Task: estimate the DFT-HSE06 result for Zr2O (P42/mnm) (remark: doubtful: it includes the strain energy of another functional's geometry).
Answer: formation energy -1.85 eV per atom

Q: What does MACE-MPA-0 (machine-learned potential) give for Pd5InGe (#123)?
A: The formation energy is -0.50 eV per atom.

Task: estimate the DFT-r2SCAN result for Hf2RhGa (#123).
Answer: formation energy -0.61 eV per atom

Q: What does DFT-PBEsol give for LiNaNb2O6 (#25)?
A: The formation energy is -2.55 eV per atom.

Task: estimate the rSCAN result for Hf2AgIn (P4/mmm).
Answer: formation energy -0.09 eV per atom

Q: What does MS-B86bl give for CoCu2Al3 (#12) (remark: doubtful: it includes the strain energy of another functional's geometry)?
A: The formation energy is -0.36 eV per atom.

Q: What does SCAN give for SrMgO2 (#129)?
A: The formation energy is -2.96 eV per atom.

Q: What does DFT-r2SCAN give for Li3AgSi2O6 (#4)?
A: The formation energy is -2.36 eV per atom.

Task: estimate the MACE-MPA-0 (machine-learned potential) result for SnPb2SiO8 (P2/m).
Answer: formation energy -1.52 eV per atom

Q: What does DFT-PBEsol give for B3As2Sb (#115)?
A: The formation energy is 0.14 eV per atom.

Task: estimate the r²SCAN-L result for Hf2TiSe4S2 (C2/m) (remark: doubtful: it includes the strain energy of another functional's geometry).
Answer: formation energy -1.49 eV per atom

Q: What does PET-OMAD-S (machine-learned potential) give for Ga2AlAsSe2S (#8)?
A: The formation energy is -0.60 eV per atom.

Q: What does MACE-MPA-0 (machine-learned potential) give for Ba2AgCuAs2 (#187)?
A: The formation energy is -0.76 eV per atom.

Q: What does HSE06+D3(BJ) give for VMo3S2Se6 (P3m1)?
A: The formation energy is -0.85 eV per atom.

Q: What does DFT-PBEsol give for Ti2Cu3 (#12)?
A: The formation energy is -0.05 eV per atom.
In experiments on Ti2Cu3 (P4/nmm), the formation enthalpy is -46.8 kJ/mol (calorimetry).

Q: What does DFT-r2SCAN give for NaLiLaYTe4 (P2/m)?
A: The formation energy is -1.60 eV per atom.

Task: estimate the MS2 result for Si3GeSn2 (#156) (remark: doubtful: it includes the strain energy of another functional's geometry).
Answer: formation energy 0.16 eV per atom

Task: estimate the LAK result for KMgP (P4/nmm) (remark: doubtful: it includes the strain energy of another functional's geometry).
Answer: formation energy -0.79 eV per atom

Q: What does DFT-HSE06 give for InAl5GaP4Sb3 (#8)?
A: The formation energy is -0.42 eV per atom.

Task: estimate the AM05 result for Na2LiCe3S6 (C2/m) (remark: doubtful: it includes the strain energy of another functional's geometry).
Answer: formation energy -1.63 eV per atom

Task: estimate the PET-OMAD-S (machine-learned potential) result for Ti3NbN4 (#221).
Answer: formation energy -1.76 eV per atom

Q: What does MACE-MPA-0+D3(BJ) (machine-learned potential) give for In2ZnSnN4 (#6)?
A: The formation energy is -0.03 eV per atom.

Task: estimate the DFT-PBEsol result for CsAgAsCl6 (#5).
Answer: formation energy -0.92 eV per atom

Task: estimate the vdW-DF2 result for Ru2Ni (P-62m).
Answer: formation energy 0.09 eV per atom

Q: What does DFT (LDA) give for Pb3Bi2Se6 (#166)?
A: The formation energy is -0.47 eV per atom.

Task: estimate the PET-OMAD-S (machine-learned potential) result for Hf2PdPt5 (#139).
Answer: formation energy -1.08 eV per atom

Q: What does DFT-r2SCAN give for SrLu2O4 (Cmcm)?
A: The formation energy is -3.61 eV per atom.

Q: What does vdW-DF-cx give for AgInTe2 (#160)?
A: The formation energy is -0.07 eV per atom.
In the lab, AgInTe2 (I-42d) shows a formation enthalpy of -123 kJ/mol.

Q: What does DFT-HSE06 give for CaInAsO (P63mc)?
A: The formation energy is -1.53 eV per atom.

Q: What does DFT-r2SCAN give for Ca6Mg2CuAg3 (I4mm)?
A: The formation energy is -0.15 eV per atom.

Task: estimate the PET-OMat-S (machine-learned potential) result for Sr3Cu2AgAs3 (#155).
Answer: formation energy -0.76 eV per atom

Q: What does PBEsol+D3(BJ) give for MgZn5S2Te4 (#156) (remark: doubtful: it includes the strain energy of another functional's geometry)?
A: The formation energy is -0.48 eV per atom.